orthorhombic C2HgN2O2 (Cmce, no. 64); rev-vdW-DF2; volume: 15.5 Å³/atom
orthorhombic Ba4TiRuO8 (Cmmm, no. 65), -1% uniaxial strain along [010]; DFT-HSE06; volume: 15.2 Å³/atom
InAl5As4P2 (P3m1), at 4 GPa; MACE-MPA-0+D3(BJ) (machine-learned potential); volume: 21.9 Å³/atom
hexagonal TiS2 (P63/mmc, no. 194); GFN1-xTB (tight binding) (remark: doubtful: it relaxed to a cell whose proportions differ from the given one's by over 8%); volume: 17.1 Å³/atom; vs experiment: TiS2 (C2/m): volume 39.12 Å³/atom (diffraction)
C20H16Br4FeS8Se8 (P-1), +1% uniaxial strain along [010]; r²SCAN+D3(BJ); volume: 15.8 Å³/atom
rhombohedral YAlCO (R-3m, no. 166); LAK; volume: 13.6 Å³/atom
monoclinic VSn2S4Se2 (Cm, no. 8), spins alternating (010) planes; rVV10; volume: 23.6 Å³/atom
orthorhombic Ta3C2 (Cmcm, no. 63); DFT-HSE06; volume: 12.4 Å³/atom
tetragonal Ag2AlBO4 (I-4, no. 82); vdW-DF2; volume: 11.9 Å³/atom
cubic Ba3WO6 (Fm-3m, no. 225); DFT-r2SCAN; volume: 17.4 Å³/atom
Pb3Ni2O5 (Cmmm); rev-vdW-DF2; volume: 14.5 Å³/atom
orthorhombic HfCoGe (Pnma, no. 62), -2.4% biaxial strain in the (001) plane; DFT-PBEsol; volume: 14.3 Å³/atom